crystal & symmetry & functional & result & measured \\
\hline
Li2MnN2 & I-4 & r²SCAN+rVV10 & volume 10.7 Å³ per atom & - \\
ytterbium aluminum boride YbAlB$_{4}$ & Cmmm & r²SCAN & density 6.80 g/cm³; energy above competing phases -16 meV/atom; cohesive energy 5.57 eV/atom; states at Fermi level 0.31 per eV per atom & - \\
calcium rhodium boride Ca$_{3}$Rh$_{8}$B$_{6}$ & Fmmm & r²SCAN & volume 13.4 Å³ per atom & volume = 13.37 Å³/atom (diffraction) \\
potassium sodium aluminum arsenide K$_{2}$NaAlAs$_{2}$ & Ibam & GGA-PBE & density 2.75 g/cm³; energy above competing phases -50 meV/atom; cohesive energy 2.61 eV/atom & density = 2.85 g/cm³ (orthorhombic, X-ray density) \\
full-Heusler Ni2SnTm & - & GGA-PBE & formation energy -0.50 eV per atom & - \\
CuPN$_{2}$ & Pna2$_{1}$ & r²SCAN & density 5.28 g/cm³; energy above competing phases 37 meV/atom; cohesive energy 4.46 eV/atom & - \\
Pt3P4S4 & R3 & HSE & computed band gap 0.15 eV & - \\
AcCl$_{2}$F & C2/m & optB86b-vdW & formation energy -3.27 eV per atom & - \\
Ti2Ni3 & I4/mmm & r²SCAN & density 7.14 g/cm³; energy above competing phases 21 meV/atom; cohesive energy 5.07 eV/atom; states at Fermi level 0.58 per eV per atom & - \\
elpasolite Cs$_{2}$NaInF$_{6}$ & - & r²SCAN+rVV10 & volume 17.1 Å³ per atom & volume = 17.65 Å³/atom (diffraction) \\
silver chromium fluoride Ag$_{7}$Cr$_{2}$F$_{9}$ & P3 & r²SCAN & largest atomic moment 2.35 μB; magnetisation 0.00 T; size of the spin polarisation at Fermi level 0.0 %; lead of parallel spins over the best other order -19 meV per magnetic atom & - \\
Fe1 Mo1 O3 & #2 & r²SCAN+U & largest atomic moment 3.38 μB; magnetisation 0.00 T; lead of parallel spins over the best other order -71 meV per magnetic atom & - \\